Computed values

DFT-PBEsol predicts that In$_6$NP$_2$As$_3$ (P3m1) has a volume per atom of 25.0 Å^3/atom.

AM05 gives Rb$_2$MnF$_6$ (Fm-3m) (-0.8% biaxial strain in the (111) plane) a volume per atom of 17.6 Å^3/atom. In the lab, unstrained Rb2MnF6 (Fm-3m) shows a volume of 16.64 Å³/atom (diffraction).

DFT-PBEsol predicts that TaNbC2 (P-6) (-1.2% biaxial strain in the (0001) plane) has a volume per atom of 11.8 Å^3/atom.

DFT-PBE predicts that CaSc$_2$Si$_2$O$_8$ (P-3c1) has a volume per atom of 14.9 Å^3/atom.

DFT (LDA) predicts that Cd$_5$Zn$_2$S$_7$ (R3m) has a volume per atom of 22.7 Å^3/atom.

DFT (LDA) predicts that Ge$_4$SSe$_3$ (P4/mmm) has a volume per atom of 20.3 Å^3/atom.

LAK predicts that PdAuAg$_6$ (P4/mmm) (-1.6% biaxial strain in the (001) plane) has a volume per atom of 18.6 Å^3/atom.

PET-MAD-S 1.6 (machine-learned potential) predicts that moissanite-6H (SiC) (+0.5% uniaxial strain along [11-20]) has a volume per atom of 10.4 Å^3/atom. Measurements on unstrained SiC (6-layer polytype, P63mc) find a volume of 10.36 Å³/atom (diffraction).

DFT-PBEsol gives MgHgSe$_2$ (Pm) a volume per atom of 27.5 Å^3/atom.

PET-MAD-S 1.6+D3(BJ) (machine-learned potential) predicts that Mg$_4$SiGe (P4/mmm) (-1.5% uniaxial strain along [100]) has a volume per atom of 20.7 Å^3/atom.

r²SCAN+rVV10 predicts that WPtSe$_4$ (P2/m) has a volume per atom of 21.8 Å^3/atom.

GFN1-xTB (tight binding) gives Ge$_2$C (P3m1) (at 4 GPa) a volume per atom of 15.8 Å^3/atom.